Simulation summary

| Crystal | Symmetry | Case | Method | Remark | Result | experiment |
|---|---|---|---|---|---|---|
| SO2 | P21, no. 4 | P = 1 GPa | HSE06+D3 | - | theoretical E_g (direct) 4.731 eV | - |
| Fr3RbBrCl3 | Amm2 | - | DD-r2SCANH | - | theoretical E_g (direct) 7.213 eV; median optical transition energy 13.73 eV | - |
| TlOBr | Pmmn, no. 59 | - | LDA (VWN) | - | theoretical E_g (direct) 0.704 eV | - |
| ZnWO4 | C2/c | - | r2SCAN+rVV10 | - | theoretical E_g (direct) 3.772 eV | - |
| ordered Zn0.5Cd0.5GePAs | C2, no. 5 | strained +4.5% in shear between [010] and [100] | B1WC | - | theoretical E_g (direct) 1.082 eV | - |
| BaCu2SiSe4 | I222, no. 23 | uniaxial ε_[100] = +1.6%, ε_⊥ = 0 | DFT (PBEsol) | - | theoretical E_g (direct) 0.446 eV | unstrained BaCu2SiSe4 (P3221): band gap 2.62 eV (powder) |
| BiGaO3 (bismuth gallium oxide) | R-3c, no. 167 | - | hybrid DFT (HSE06) | - | theoretical E_g (direct) 3.645 eV | - |
| K2TeBrCl5 | I4mm, no. 107 | [100] axis strained uniaxially by +1.2% | DFT (PBEsol) | - | theoretical E_g (direct) 2.528 eV | - |
| AgH2OCl | Pmma | +1% biaxial strain in the (001) plane | DD-r2SCANH | - | theoretical E_g (direct) 4.332 eV; median optical transition energy 11.92 eV | - |
| Ga4Al2AsSb5 | C2, no. 5 | under biaxial strain of +0.5% in the (001) plane | M06-2X | - | theoretical E_g (direct) 3.377 eV | - |
| ZnSc2SnN4 | Pm | on the lattice of ZnGa2SnN4 | DFT (LDA) | - | theoretical E_g (direct) 1.333 eV | - |
| NbS2H | R3m, no. 160 | - | HSE12s+SOC | - | theoretical E_g (direct) 2.762 eV | - |
| MgV2O2F8 | C2/m, no. 12 | P = 1 GPa | HLE17 | - | theoretical E_g (direct) 3.385 eV | - |
| beta-Al2TiO5 | Cmcm | -1% uniaxial strain along [001] | hybrid DFT (HSE06) | - | theoretical E_g (direct) 4.949 eV | - |
| MgTl2SiTeSe3 | Cm | - | DFT (LDA) | - | theoretical E_g (direct) 0.467 eV | - |
| ordered Sn0.5Ge2.5N4 | F-43m, no. 216 | in the unit cell of SnSi5N8 | hybrid DFT (HSE06) | - | theoretical E_g (direct) 4.303 eV; directional harmonic mean hole mass ⟨1/m_h*⟩⁻¹ 0.839 m₀; shear modulus (VRH average) 176.1 GPa; polycrystalline Young's modulus (Hill) 466.7 GPa; C11 581.5 GPa; C12 374.8 GPa | - |
| C3H3BrN2O3 | P21/m, no. 11 | under biaxial strain of +0.5% in the (001) plane | r2SCAN+rVV10 | - | theoretical E_g (direct) 3.280 eV | - |
| InGa3Al2N6 (indium gallium aluminum nitride) | C222, no. 21 | - | evGW0@PBEsol | - | theoretical E_g (direct) 2.986 eV | - |
| BiAs7Te12 | Pm, no. 6 | - | N12 | doubtful: the gap is so narrow that the bands may be crossed or inverted | theoretical E_g (direct) 0.437 eV | - |
| ordered CdHf0.5Ti0.5O3 | R3, no. 146 | - | DSH | - | theoretical E_g (direct) 5.508 eV | - |
| LiAgAlInS4 | I-4, no. 82 | strained +2.25% in shear between [001] and [100] | DFT (r2SCAN) | - | theoretical E_g (direct) 2.397 eV | - |
| KAlTe2 (potassium aluminum telluride) | P42/m, no. 84 | - | r2SCAN+D3(BJ) | - | theoretical E_g (direct) 2.694 eV | - |
| C24H18N6 | P-1, no. 2 | under biaxial strain of +1.2% in the (010) plane | DFT (LDA) | - | theoretical E_g (direct) 0.196 eV | - |
| orthorhombic SnSe | Pnma, no. 62 | strained +4.5% in shear between [100] and [001] | SG4 | - | theoretical E_g (direct) 0.752 eV | unstrained SnSe (orthorhombic (GeS-type, Pnma)): smallest direct gap 1.07 eV (single crystal, 20 K, photoreflectance) |
| C7H12Cl6N6O6 | C2 | at 3 GPa | r2SCAN0 | - | theoretical E_g (direct) 6.242 eV | - |
| Mg2AlSbN4 | Pmn21, no. 31 | - | evGW@r2SCAN | - | theoretical E_g (direct) 3.884 eV | - |
| CSe2 | R-3c | - | r2SCAN+D3(BJ) | - | theoretical E_g (direct) 2.477 eV | - |
| C14H4S12 | P-1, no. 2 | - | M06-HF | - | theoretical E_g (direct) 7.112 eV | - |
| C10H16N2O2 | P-1, no. 2 | P = 1 GPa | r2SCAN+D4 | - | theoretical E_g (direct) 3.366 eV | - |
| kesterite Cu2ZnGeTe4 | - | [001] axis strained uniaxially by +1% | hybrid DFT (HSE06) | - | theoretical E_g (direct) 0.713 eV | - |
| CdIn2O4 (cadmium indium oxide) | R3m, no. 160 | in the unit cell of CdGa2O4 | r2SCAN+D3(BJ) | - | theoretical E_g (direct) 1.501 eV | - |
| BrI | Cmcm, no. 63 | under biaxial strain of -1% in the (001) plane | revPBE0 | - | theoretical E_g (direct) 3.243 eV | - |